| crystal | space group | case | experiment | theory | remark | result |
|---|---|---|---|---|---|---|
| monoclinic ordered In0.25Al0.75P0.5As0.5 | Cm | - | - | DSH | - | computed widest gap near the Fermi level 2.283 eV; computed gap between filled and empty levels 2.283 eV |
| triclinic BiTeO4 | P1 | Sb atom occupying a Te lattice site (3-fold site), sublattice concentration 1/8 | - | DFT (r2SCAN) | - | computed widest gap near the Fermi level 1.494 eV; computed gap between filled and empty levels 0.488 eV |
| trigonal PbSrTeO6 | P312 | neutral O vacancy defect, supercell of 27 atoms | - | hybrid DFT (HSE06) | - | computed widest gap near the Fermi level 2.740 eV; computed gap between filled and empty levels 2.740 eV |
| tetragonal Al2SiS | I-42d | Sn atom occupying an Al lattice site, sublattice concentration 1/32 | - | hybrid DFT (HSE06) | - | computed widest gap near the Fermi level 1.246 eV; computed gap between filled and empty levels 0.000 eV |
| hexagonal ScLuLa2O6 | P-6m2 | Zr atom occupying a Lu lattice site, sublattice concentration 1/4 | - | DFT (r2SCAN) | - | computed widest gap near the Fermi level 3.752 eV; computed gap between filled and empty levels 0.000 eV |
| B-Nb2O5 | C2/c | Li substituting for Nb, 1 in 8 | undoped Nb2O5 (phase not stated): band gap = 3.4 eV (approximate) | hybrid DFT (HSE06) | doubtful | computed widest gap near the Fermi level 2.336 eV |
| orthorhombic nickel carbodiimide | Cmcm | - | - | DFT (LDA) | doubtful | computed widest gap near the Fermi level 0.282 eV; computed gap between filled and empty levels 0.282 eV |
| tetragonal ordered Mg0.2Hg0.4Zn0.4Se | I-4m2 | Ca atom occupying a Mg lattice site, sublattice concentration 1/5 | - | DFT-PBEsol | - | computed widest gap near the Fermi level 0.396 eV; computed gap between filled and empty levels 0.396 eV |
| tetragonal perovskite potassium manganese trifluoride | I4/mcm | - | - | r2SCAN+rVV10 | - | computed widest gap near the Fermi level 3.308 eV; computed gap between filled and empty levels 3.308 eV |
| orthorhombic TaLaN2O | Pmc21 | P atom occupying a N lattice site (4-fold site), sublattice concentration 1/16 | undoped TaLaN2O (C2/m): band gap = 1.99 eV (powder, diffuse reflectance) | GW (G0W0@r2SCAN) | - | computed widest gap near the Fermi level 1.495 eV; computed gap between filled and empty levels 1.495 eV |
| triclinic SnPt3SeS7 | P1 | - | - | rVV10 | - | computed widest gap near the Fermi level 0.464 eV; computed gap between filled and empty levels 0.464 eV |
| cubic strontium titanium oxide | - | - | band gap = 3.2 eV (cubic perovskite) | PBEsol+U | - | computed widest gap near the Fermi level 2.176 eV; computed gap between filled and empty levels 2.176 eV |
| tetragonal ordered CdS0.5Se0.5 | P-4m2 | P atom occupying a Se lattice site, sublattice concentration 1/8 | - | hybrid DFT (HSE06) | doubtful: the cells may be in different spin or electronic states, so their differences needn't come from the stated change | computed widest gap near the Fermi level 1.125 eV |
| monoclinic ordered In0.25Ga0.75P0.75As0.25 | Pm | neutral antisite P on the In sublattice, supercell of 32 atoms | - | evGW0@PBEsol | doubtful | computed widest gap near the Fermi level 0.726 eV |
| Zn4S3Se | P63mc | Br substituting for Se, 1 in 6 | - | DFT-PBEsol | - | computed widest gap near the Fermi level 1.137 eV; computed gap between filled and empty levels 0.000 eV |
| monoclinic ordered CdS0.4Se0.6 | Cm | - | - | r2SCAN+rVV10 | - | computed widest gap near the Fermi level 1.035 eV; computed gap between filled and empty levels 1.035 eV |